When MgBeZn2Te4 [No. 156] is calculated with PET-MAD-S 1.6 (machine-learned potential), the volume is 28 Å³ per atom.

Experiment gives unstrained HfFe6Ge6 (P6/mmm) a volume of 13.48 Å³/atom (diffraction). We ran DFT (PBEsol) on HfFe6Ge6 [No. 191] (-1.6% (10-10) biaxial strain) and found that its volume is 13 Å³ per atom.

We ran DFT (r2SCAN) on Y4LuP5 [No. 87] (+2% (001) biaxial strain) and found that its volume is 23 Å³ per atom.

As measured, C12H18Cd2Cl4N6S2 (P-1) has a volume of 12.17 Å³/atom (150 K, diffraction). When C12H18Cd2Cl4N6S2 [No. 2] is calculated with HSE06+D3(BJ), the volume is 12 Å³ per atom.

We ran AM05 on GaAl2C [P63/mmc] and found that its volume is 13 Å³ per atom.

We ran hybrid DFT (HSE06) on BiCrF6 [R-3] and found that its volume is 17 Å³ per atom.

We ran GFN1-xTB (tight binding) on Al3PAs2 [No. 71] and found that its volume is 17 Å³ per atom.

We ran DFT (r2SCAN) on CaZrSe3 [No. 62] and found that its volume is 25 Å³ per atom.

When GeHf4C4Sn [I-4] is calculated with DFT (r2SCAN), the volume is 18 Å³ per atom.

We ran DFT (PBEsol) on Rb4ZnCdGeSn [No. 8] (Cm chemical order, 50% hetero-pairs) and found that its volume is 37 Å³ per atom.

When Mg3SiO [No. 74] is calculated with MACE-MPA-0 (machine-learned potential) (remark: doubtful), the volume is 15 Å³ per atom.

When Ti5In11 [P4mm] is calculated with MACE-MPA-0 (machine-learned potential), the volume is 21 Å³ per atom.

When Mn5Ni [No. 38] is calculated with SevenNet-0 (machine-learned potential), the volume is 11 Å³ per atom.

We ran hybrid DFT (HSE06) on Pd4Zn3Al [No. 139] and found that its volume is 14 Å³ per atom.

When Y7LuC3N [R3m] (at 4.5 GPa) is calculated with hybrid DFT (HSE06), the volume is 21 Å³ per atom.

When Np (Pnma) is measured, the volume is 19.22 Å³/atom (diffraction). When Np [No. 229] is calculated with DFT (r2SCAN), the volume is 17 Å³ per atom.

When C14H10 (P21) is measured, the volume is 10.09 Å³/atom (diffraction). We ran HSE06+D3(BJ) on C14H10 [No. 4] and found that its volume is 10 Å³ per atom.

When C8H5ClP4 [No. 2] is calculated with PET-OMat-S+D3(BJ) (machine-learned potential), the volume is 13 Å³ per atom.

We ran DFT (PBEsol) on Nb2Mo2CN3 [No. 156] ([0001] axis strained uniaxially by -2.4%) and found that its volume is 10 Å³ per atom.

When TiAu (Pm-3m) is measured, the volume is 17.23 Å³/atom (diffraction). We ran DFT (r2SCAN) on B11 TiAu [P4/nmm] and found that its volume is 17 Å³ per atom.

When CuAl2AsSe2 [No. 119] is calculated with MS-B86bl, the volume is 22 Å³ per atom.

When YSc2InP [No. 123] is calculated with mBEEF, the volume is 25 Å³ per atom.

When TiVGe2 [No. 25] is calculated with DFT (r2SCAN), the volume is 15 Å³ per atom.

When Rb3NbO4 [No. 121] (+1.5% (100) biaxial strain) is calculated with hybrid DFT (HSE06), the volume is 25 Å³ per atom.